## CdI2-type magnesium iodide
r2SCAN+rVV10 results
cell volume per atom: 34.3 Å3/atom
measured: volume 34.18 Å³/atom (150 K, diffraction)

## cubic GdPd<sub>3</sub> (#221)
r2SCAN0 results
enthalpy of formation: -1.01 eV/atom
measured: formation enthalpy -319 kJ/mol, or -0.826 eV/atom (powder, direct synthesis calorimetry)

## dimorphite (As4S3) (Pnma)
HSE06+D3 results
calculated energy band gap: 2.50 eV

## Hf2Au (I4/mmm)
BEEF-vdW results
cell volume per atom: 20.8 Å3/atom
measured: volume 20.19 Å³/atom (diffraction)